HSE predicts that InZrCl4F in C2/m, #12 has a calculated minimum direct energy gap of 3.72 eV. r²SCAN predicts that CsAc2CuS4 in Cmcm has a ρ_calc of 5.48 g/cm^3, an E_hull (compound itself excluded from the hull) of -2 meV per atom and an atomization energy per atom of 4.86 eV/atom. HSE gives the erbium gallium sulfide Er3GaS6 in Cmc21, #36 (remark: 4f levels left out) a calculated minimum direct energy gap of 3.10 eV. When it is measured, the band gap is 3.08 eV (powder, optical absorption edge). r²SCAN+rVV10 predicts that the thallium chromium selenide TlCrSe2 in P-3m1, #164 (remark: the magnetic order is undecided) has a largest site-resolved magnetic moment of 2.96 μB, a volume magnetization μ0M of 0.00 T, a modulus of the electron spin polarization P(EF) of 0.0 % and an energy by which FM order is favored over the best competing order of -1.4 meV per magnetic atom. the Wannier-Mott model (on r²SCAN's masses and permittivity) predicts that WMo2Se4S2 in Amm2, #38 has an a_exc (Wannier-Mott) of 8.4 Å and a Wannier-Mott exciton binding energy of 0.101 eV. r²SCAN+rVV10 gives Zn3Se2Br2 in P-4m2 a calculated band gap of 2.49 eV. HSE gives Li3NbO4 in C2 a calculated minimum direct energy gap of 4.56 eV. r²SCAN gives ordered Cd0.5Zn0.5GeAs2 in I-4, #82 a formation energy per atom of -0.18 eV/atom. r²SCAN gives KLi2As in Pmmn a formation energy per atom of -0.72 eV/atom. r²SCAN predicts that Li3TlF6 in P-3c1 has a calculated band gap of 4.24 eV. r²SCAN gives the barium molybdenum nitride BaMo3N6 in P6322, #182 a formation energy per atom of -0.37 eV/atom. r²SCAN gives the zinc fluoride ZnF2 in I4/m, #87 a ρ_calc of 4.03 g/cm^3, an E_hull (compound itself excluded from the hull) of 51 meV per atom and an atomization energy per atom of 3.62 eV/atom. In the lab, ZnF2 (P42/mnm) shows a cohesive energy of 244.8 kcal/mol. In the lab, ZnF2 (tetragonal, P42/mnm) shows a density of 4.84 g/cm³. r²SCAN gives the cesium niobium oxide CsNbO3 in Pbcm, #57 a highest Γ-point phonon frequency without LO–TO splitting of 914 cm^-1, a frequency of the most intense Raman mode in the 120–400 cm⁻¹ range of 188 cm^-1, a differential Raman cross-section per unit volume of the most intense peak between 120 and 400 cm⁻¹ of 83.6 10⁻⁹ per cm and steradian, a combined scattering efficiency of all Raman peaks from 120 to 400 cm⁻¹ (longitudinal optical phonons omitted) of 235.5 10⁻⁹ per cm and steradian and an integrated intensity of the strongest Raman peak between 120 and 400 cm⁻¹ relative to the whole spectrum of 16 %. r²SCAN, of the electrons alone, at long wavelengths predicts that beta-BiAsO4 has a refractive index n of 2.231 and a birefringence Δn of 0.036. Experimentally, BiAsO4 (I41/a) has a refractive index of 2.2 (β, at 589 nm, only one index listed). r²SCAN gives intermetallic LiPt in P-6m2, #187 an intraband plasma energy at the r2SCAN level of 7.05 eV, a line resistivity at 8 nm linewidth and 300 K (square cross-section, r2SCAN) of 7.7 micro-ohm cm, an electrical resistivity due to phonon scattering at 77 K, calculated with Ziman's formula and the r2SCAN functional of 0.72 micro-ohm cm, a phonon-limited (1/ρ)(dρ/dT) at T = 300 K from r2SCAN of 0.36 % per K, a Drude relaxation time at 300 K (r2SCAN) of 23.0 fs and a ρ_max/ρ_min over crystal directions of 3.60. r²SCAN gives intermetallic LiRu3Al4 in P4/mmm, #123 a minimum eigenvalue of the electron-phonon resistivity tensor ρe-ph at 300 K of 11.72 micro-ohm cm, a ρ_max/ρ_min over crystal directions of 3.67, an electrical resistivity due to phonon scattering at 77 K, calculated with Ziman's formula and the r2SCAN functional of 1.94 micro-ohm cm, a phonon-limited (1/ρ)(dρ/dT) at T = 300 K from r2SCAN of 0.382 % per K, a Drude relaxation time at 300 K (r2SCAN) of 12.6 fs and an intraband plasma energy at the r2SCAN level of 5.01 eV.